Simulation summary

According to r2SCAN, ZrW2MoC4 (space group C2/m) has a calculated energy band gap of 0.00 eV.
In experiments on unstrained MgSiO3 (enstatite, Pbca), the band gap is 8.8 eV (300 K, normal-incidence specular reflectance). According to DD-RSH-CAM, MgSiO3 post-perovskite (space group Cmcm) (-1.2% uniaxial strain along [100]) has a calculated energy band gap of 9.21 eV.
At the WC level, Zr3O (space group P6322) shows a calculated energy band gap of 0.00 eV.
At the HSE06+D3(BJ) level, C6I2N4Se2 (space group P21/c) (6 GPa) shows a calculated energy band gap of 0.00 eV.
According to vdW-DF2, Zr2NiSi (space group Amm2) has a calculated energy band gap of 0.00 eV.
Measurements on HfO2 (phase not stated) find a band gap of 5.5 eV (approximate). According to mBJ, t-HfO2 has a calculated energy band gap of 6.41 eV.
According to rMS-RPBEl, Sc4Pd2AgIn (space group R-3m) has a calculated energy band gap of 0.00 eV.
Experiment gives unstrained SiC (8H, P63mc) a band gap of 2.86 eV (indirect, exciton gap). At the DD-PBE0 level, 8H-SiC (space group P63mc) (-2.4% biaxial strain in the (11-20) plane) shows a calculated energy band gap of 2.35 eV.
According to mBJ, Ca4HfPtO8 (space group P2/m) has a calculated energy band gap of 2.34 eV.
According to r2SCAN, Ti4ZrFe5 (space group P4/mmm) (on the lattice of Hf4ZrFe5) (remark: doubtful) has a calculated energy band gap of 0.00 eV.
Experiment gives SrCl2 (Fm-3m) a band gap of 7.5 eV (Cl K and L2). According to r2SCAN, fluorite-type SrCl2 has a calculated energy band gap of 5.86 eV.
At the r2SCAN level, Ba2UNiO6 (space group Fm-3m) shows a calculated energy band gap of 1.38 eV.
According to WC, Mg2TiAl (space group P4/mmm) has a calculated energy band gap of 0.00 eV.
At the PBEsol+DMFT level, FeSeSN3Cl2 (space group P-1) shows a calculated energy band gap of 0.56 eV.
At the HSE12s level, Sr2PbO2S2 (space group C2/m) shows a calculated energy band gap of 2.24 eV.
At the optB88-vdW level, TiTe3 (space group P21/m) (+1.5% uniaxial strain parallel to [100]) shows a calculated energy band gap of 0.00 eV.